Formula & Symmetry & System & Functional & Result & experiment \\
\hline
Mo2ReS4Se2 & Cm & - & rev-vdW-DF2 & V/N 18.6 Å^3/atom & - \\
tetragonal In$_{2}$SnTi$_{5}$ & I4/mmm & - & SevenNet-l3i5 (machine-learned potential) & V/N 18.6 Å^3/atom & - \\
ZrPtSi & Pnma & +1% uniaxial strain along [001] & GGA-PBEsol & computed bandgap 0.00 eV & - \\
CuWO3F2 & P21/m & - & r²SCAN & unit-cell parameter a 3.702 Å; b-axis lattice constant 9.601 Å; c 5.230 Å; mass density 6.205 g/cm^3; mean nearest-neighbour (NN) spacing 1.852 Å; angle between the a and c axes of the conventional cell 106.3 deg & a = 5.223, b = 9.599, c = 3.67 Å (cell quoted from ICSD 60759, on the paper's own axes) \\
Y4Si5Ge3 & C2 & - & SevenNet-l3i5 (machine-learned potential) & bulk modulus 78 GPa & - \\
V2FeGaN & P4/mmm & - & DFT-LDA & D(E) averaged from about 0.2 eV below to about 0.2 eV above E$_{F}$ 0.987 states/eV per atom; spin polarization ratio near the Fermi energy -2.89 %; maximum atom-resolved spin moment 1.433 μ_B & - \\
orthorhombic CoHf$_{4}$Ru$_{3}$ & Pmmm & - & MS0 & D(E) averaged from about 0.2 eV below to about 0.2 eV above E$_{F}$ 0.375 states/eV per atom; spin polarization ratio near the Fermi energy 42.56 %; maximum atom-resolved spin moment 1.484 μ_B & - \\
trigonal Co$_{2}$Cu$_{3}$In$_{5}$ & P3m1 & 8 GPa & r²SCAN & computed bandgap 0.00 eV & - \\